1. α-Ti (space group P63/mmc), (0001) surface, 9.3 Å film: PBE E_surf 2.0 J m⁻² [observed: Ti (P63/mmc): mean surface energy = 1.7 J/m²]
2. GeBiSb3Te7 (space group P3m1), neutral Ge-on-Te antisite (site 6 of 7), 36-atom cell: rev-vdW-DF2 mean outward NN displacement Δr around the defect -0.200 Å, largest displacement magnitude among host-lattice atoms 0.202 Å
3. 1T-HfSe₂, 2D sheet, 2-layer stack: MS2 EA 5.1 eV
4. 2H-CuScO₂(11-20) surface (space group P6₃/mmc), 8.1-Å-thick slab: PBE calculated energy band gap 2.2 eV [observed: bulk CuScO2 (phase not stated): optical gap = 3.3 eV]
5. Na₃Li₃ZnGa₂ (space group Cm): PET-OMat-S (machine-learned potential) (remark: doubtful) vt (polycrystal) 1.593 km s⁻¹, θD from the mean sound velocity 189.3 K
6. AgCuAu₃Sn₃ (space group Pm), neutral vacant gold site (site 3 of 3), 32-atom simulation cell: PBE N(E) within ~0.4 eV of EF 0.441 states/eV per atom
7. ordered BiSI₀.₂₅Cl₀.₇₅ (space group Pm): PBE+D3(BJ) calculated energy band gap 1.5 eV
8. MoTe₂(0 0 1) surface (space group Pa-3), 6.8-Å-thick slab: PBE (remark: doubtful: the cells may differ in a second way, such as a distortion that only some of them made, so their differences needn't come from the stated change) vacuum work function 4.3 eV [observed: MoTe2 (2H, P63/mmc): work function = 4.8 eV ((001) face, 300 K, photoelectron spectroscopy)]
9. ordered Ga₀.₂Al₀.₈As(1 0 0) surface (space group I-4), 13.5-Å-thick slab: PBEsol calculated energy band gap 0.6 eV
10. tetragonal BaTiO₃ (space group P4mm), neutral vacant oxygen site (next to 1 Ti), 30-atom simulation cell: HSEsol calculated widest DOS gap near the Fermi level EF 2.958 eV, calculated occupied-unoccupied gap 0.000 eV, largest single-site spin moment (m_max) 0.195 Bohr magnetons [observed: undoped BaTiO3 (perovskite, P4mm): band gap = 3.3 eV (approximate)]
11. Hf2ZrSe4S2, sheet: PBEsol EA 5.2 eV
12. ordered Zn₀.₇₅Cd₀.₂₅S₀.₇₅Se₀.₂₅ (space group Amm2): r2SCAN calculated energy band gap 1.6 eV
13. CrB-type NbB (space group Cmcm): vdW-DF-C09 N(E) within ~0.2 eV of EF 0.235 states/eV per atom, mean magnitude of the group velocity on the Fermi surface 5.997 10⁵ m/s
14. CsTlClI(1 1 0) surface (space group P4mm), 10.3-Å-thick slab: HSE06@PBE calculated energy band gap 3.5 eV
15. zircon-type LuPO₄: r2SCAN volume 11 Å3/atom [observed: volume = 11.40 Å³/atom (diffraction)]
16. NiFe (space group P4/mmm): PBEsol lattice constant a 2.422 Å, lattice constant c 10.97 Å, density ρ 8.862 g/cm3, mean NN distance 2.422 Å, smallest interatomic separation 2.422 Å [observed: NiFe (tetrataenite, P4/mmm): density = 8.28 g/cm³]
17. LaAl₂Ge₂ (space group P-3m1), silicon replacing germanium, 1 in every 12 substituted: PBE N(E) within ~0.4 eV of EF 0.375 states/eV per atom
18. TiCrO₄(1 0 0) surface (space group Pmn2₁), 8.7-Å-thick slab: PBEsol largest single-site spin moment (m_max) 2.017 Bohr magnetons
19. ordered Mo₀.₅W₀.₅Se₃ (space group P4cc): GFN1-xTB (tight binding) (remark: doubtful: the cell and its end members may not have kept one structure) excess enthalpy over a mechanical mixture of P4/ncc WSe₃ and P4/ncc MoSe₃ -4.742 meV/atom
20. FeOCl-type HfNCl, 2D sheet, 2-layer stack: PBE+D3(BJ) EA 4.0 eV
21. ordered Sc₀.₅In₀.₅N, slab model of the (11-20) surface, roughly 7 Å in thickness, outermost Sc sites occupied by Ga: RPBE calculated energy band gap 1.5 eV
22. In5Sb4Bi (space group Cm): PBEsol calculated occupied-unoccupied gap 0.000 eV
23. CoF2 (space group P42/mnm), Ni substituting for Co, 1 in 8: LDA+U calculated widest DOS gap near the Fermi level EF 3.067 eV, calculated occupied-unoccupied gap 3.067 eV
24. Ni₂TiO₄ (space group Fd-3m): PBEsol largest single-site spin moment (m_max) 1.497 Bohr magnetons
25. MgZnGeSiO6 (space group R3): rigid-ion Morse (force field) bulk modulus B 199 GPa
26. ordered In₀.₇₅Ga₀.₂₅As₀.₅Sb₀.₅ (space group R3m), neutral arsenic on the indium site (next to 3 As and 1 Sb), 32-atom cell, μi = μi(pure element): MACE-MPA-0 (machine-learned potential) defect formation energy 1.3 eV
27. Pb₂SnTiO₆ (space group P4mm), neutral lead on the tin site, 40-atom cell, μi = μi(pure element): PET-OMAD-S (machine-learned potential) defect formation energy 3.0 eV
28. 1T-Li₂MnO₂: PBEsol largest single-site spin moment (m_max) 4.146 Bohr magnetons
29. Y2O3 (space group R-3c), La substituting for Y, 1 in 12: SevenNet-l3i5 (machine-learned potential) energy of substitution 0.3 eV
30. BC2N (space group P2221), (110) surface, 10.2 Å film: HSE06@PBE calculated direct gap Eg,dir 1.225 eV
31. FeGa2S4 (space group P-3m1), sheet, 2 layers: r2SCAN EA 3.9 eV
32. TaSiC₂(11-20) surface (space group R3m), 6.4-Å-thick slab: PBEsol calculated energy band gap 0.2 eV